cubic MnCoSb (Fm-3m)
functional: r2SCAN meta-GGA
largest atomic moment: 3.91 μB
magnetisation: 0.86 T
size of the spin polarisation at Fermi level: 38 %
lead of parallel spins over the best other order: -6 meV per magnetic atom
measured: saturation moment per atom 1.333 μB (magnetization)

Cs2PbMnCl6 (Fm-3m)
functional: r2SCAN+U
largest atomic moment: 4.48 μB
magnetisation: 0.00 T
lead of parallel spins over the best other order: -3.5 meV per magnetic atom

orthorhombic MgFe2AsN (Cmcm)
functional: r2SCAN meta-GGA
largest atomic moment: 2.32 μB
magnetisation: 0.00 T
size of the spin polarisation at Fermi level: 0.0 %
lead of parallel spins over the best other order: -266.7 meV per magnetic atom

CdFeMo2O8 (P2)
functional: r2SCAN+U
largest atomic moment: 3.44 μB
magnetisation: 0.00 T
lead of parallel spins over the best other order: -1.5 meV per magnetic atom

Mn2CoSb (F-43m)
functional: GGA-PBE
largest atomic moment: 2.99 μB
magnetisation: 0.87 T
size of the spin polarisation at Fermi level: 98 %
lead of parallel spins over the best other order: 1 meV per magnetic atom
measured: saturation moment per atom 0.98 μB (polycrystal, 5 K, SQUID)

orthorhombic LiCo2O4 (Imma)
functional: r2SCAN+U
largest atomic moment: 2.78 μB
magnetisation: 0.00 T
lead of parallel spins over the best other order: -13.2 meV per magnetic atom

triclinic ArNiF4 (P-1)
functional: r2SCAN+rVV10
largest atomic moment: 1.08 μB
magnetisation: 0.13 T
lead of parallel spins over the best other order: 4 meV per magnetic atom

cubic TiRhGe (F-43m)
functional: r2SCAN meta-GGA
largest atomic moment: 0.54 μB
magnetisation: 0.21 T
size of the spin polarisation at Fermi level: 56 %
lead of parallel spins over the best other order: 17 meV per magnetic atom